Calculated properties

- Nb4VMn5 in P4/mmm: MACE-MPA-0 (machine-learned potential) mean atomic volume 14.0 Å3/atom
- K2Na2HgAs2 in R-3m: r2SCAN meta-GGA mean atomic volume 33.4 Å3/atom
- TmCo2B2C in I4/mmm: DFT (PBEsol) mean atomic volume 10.3 Å3/atom
- 2H-WS2: rev-vdW-DF2 mean atomic volume 18.0 Å3/atom; vs lab value: volume 17.68 Å³/atom (diffraction)
- Ca3NiIn3Ge2 in P-62m: DFT (PBEsol) mean atomic volume 21.8 Å3/atom
- CaY2Cu6 in P6/mmm: PET-MAD-S 1.6 (machine-learned potential) mean atomic volume 18.5 Å3/atom
- RuRhZnSn in F-43m: r²SCAN+rVV10 mean atomic volume 14.7 Å3/atom
- Mn in Pm-3n: MEAM (force field) mean atomic volume 12.6 Å3/atom; vs lab value: Mn (I-43m): volume 12.20 Å³/atom (diffraction)